DFT results

cubic calcium monosilicide (CaSi) [F-43m]
functional: PBE+D3(BJ)
E_form: 0.9 eV per atom
lab value: CaSi (Cmcm): formation enthalpy -99.2 kJ/mol (give or take 0.023, at 298 K, from vapour pressures by Knudsen effusion)

monoclinic ordered In0.2Ga0.4Al0.4N [Cm], +0.8% strain applied along the [001] axis
functional: PBEsol
effective mass of electrons: 0.20 m₀

rhombohedral magnesium nickel oxide (MgNi3O4) [R-3m]
functional: PBEsol
remark: doubtful
calculated energy gap: 0.7 eV

monoclinic Mo3TaS7Te [Cm], (100)-plane biaxial strain: -1.5%
functional: r2SCAN+D3(BJ)
cell volume per atom: 19 Å^3/atom

WMoS6 [P21]
functional: r2SCAN
calculated E_g^dir: 1.188 eV

cubic Th-Fe compound ThFe2 [Fd-3m], 6 GPa
functional: LDA
DOS near E_F (about ±0.2 eV): 1.524 states/eV per atom
spin polarization near the Fermi level: -50.62 %
maximum spin magnetic moment on a single atom: 1.536 μ_B

Ge3S5Te, sheet
functional: MACE-MPA-0 (machine-learned potential)
E_form: -0.1 eV per atom

tetragonal thallium copper titanium nitride (TlCuTiN2) [P-4m2]
functional: BLYP
cell volume per atom: 18 Å^3/atom

monoclinic indium gold sulfide (InAuS3) [Cc]
functional: HSE06@PBE
calculated energy gap: 2.0 eV

CH [P-3m1], +4.5% shear strain between [11-20] and [1-100]
functional: LDA
calculated E_g^dir: 3.175 eV

rhombohedral Ta-Co-Al compound Ta3Co8Al [R3m]
functional: PET-OMat-S (machine-learned potential)
cell volume per atom: 12 Å^3/atom

monoclinic titanium orthosilicate (TiSiO4) [P2]
functional: WC
remark: doubtful
effective mass of electrons: 4.93 m₀

trigonal Ge2Sn [P3m1]
functional: PBE
cell volume per atom: 28 Å^3/atom

rhombohedral VHfCN [R3m]
functional: PBEsol
cell volume per atom: 10 Å^3/atom

monoclinic Au-In compound AuIn4 [C2/m], (100)-plane biaxial strain: +2%
functional: PBEsol
cell parameter a: 5.974 Å
unit-cell parameter b: 3.623 Å
c-axis length: 11.29 Å
density: 9.026 g/cc
average nearest-neighbor distance ⟨d_NN⟩: 2.942 Å
shortest bond length from Au to its first coordination sphere: 2.807 Å

rhombohedral scandium zinc indium oxide (ScZnInO4) [R3m], sheared by +3% between the [0001] and [11-20] axes
functional: PBEsol
strain energy E_s: 1.834 meV per atom
shear stress τ: 1.555 GPa

sodium hexachloroniobate (NaNbCl6), atomically thin sheet
functional: PBEsol
E_vac − E_CBM: 5.3 eV

tetragonal ordered Ga0.75Al0.25P [P-4m2], in the unit cell of Ga3AlAs4
functional: PBE
shear modulus (VRH average): 42.83 GPa
Hill Young's modulus E_H: 95.57 GPa
elastic modulus C11: 103.5 GPa
elastic modulus C12: 2.30 GPa
elastic modulus C13: 19.04 GPa

GeBi4Te7 [P-3m1], +1.5% biaxial strain in the (0001) plane
functional: rev-vdW-DF2
cell parameter a: 4.461 Å
c-axis length: 23.68 Å
density: 7.331 g/cc
average nearest-neighbor distance ⟨d_NN⟩: 3.099 Å
shortest bond length from Ge to its first coordination sphere: 3.048 Å
distance from Ge to its farthest first-shell neighbor: 3.048 Å
lab value: unstrained GeBi4Te7 (hexagonal, P-3m1): a = 4.352 Å; unstrained GeBi4Te7 (trigonal, P-3m1): density 7.638 g/cm³ (calculated from lattice parameters)

monoclinic tin tungsten oxide (SnWO5) [Pm]
functional: HSE06@PBE
calculated E_g^dir: 2.689 eV

L12 AuPd3, +2% biaxial strain in (110), no Poisson relaxation
functional: RPBE
remark: doubtful
average Fermi velocity: 2.426 10⁵ m/s

trigonal hafnium tin oxide (HfSnO4) [P-3m1], (0001)-plane biaxial strain: -1%
functional: LDA
cell volume per atom: 13 Å^3/atom

monoclinic niobium titanium oxide (NbTi3O8) [Cm]
functional: PBE
remark: doubtful: it includes the strain energy of another functional's geometry
E_form: -2.9 eV per atom

Mg2SnCdO4 [I4mm]
functional: PBEsol
cell volume per atom: 13 Å^3/atom

trigonal tin copper oxide (SnCu5O6) [P3m1]
functional: r2SCAN
calculated energy gap: 0.0 eV

antimony telluride (Sb2Te3), atomically thin sheet, in-plane strain: +1.5%, biaxial
functional: PBEsol+D3(BJ)
valence band maximum below the vacuum level: 5.1 eV

trigonal ReSnS2Se2 [P3m1], (0001)-plane biaxial strain: -3%
functional: PBE+D3(BJ)
DOS near E_F (about ±0.4 eV): 0.616 states/eV per atom
strain energy E_s: 17.60 meV per atom
mean in-plane normal stress in the tension-positive convention: -3.159 GPa

trigonal yttrium scandium nitride (YSc2N3) [P-3m1]
functional: r2SCAN
remark: without LO-TO splitting
highest Γ-point phonon frequency: 635 cm^-1

HfCoNiSi2 [I-4m2]
functional: r2SCAN
DOS near E_F (about ±0.2 eV): 0.391 states/eV per atom
spin polarization near the Fermi level: 2.62 %
maximum spin magnetic moment on a single atom: 0.925 μ_B

In2Se [I4/mmm]
functional: PBE+D3(BJ)
lowest zone-center optical phonon frequency (negative if imaginary): 70.83 cm^-1

tetragonal sodium copper selenide (NaCuSe) [P4/nmm]
functional: PET-MAD-S 1.6+D3(BJ) (machine-learned potential)
cell volume per atom: 18 Å^3/atom
lab value: volume 19.11 Å³/atom (diffraction)

trigonal tantalum molybdenum carbide (Ta3Mo3C4) [P3m1], (0001)-plane biaxial strain: -0.8%
functional: PBE
calculated energy gap: 0.0 eV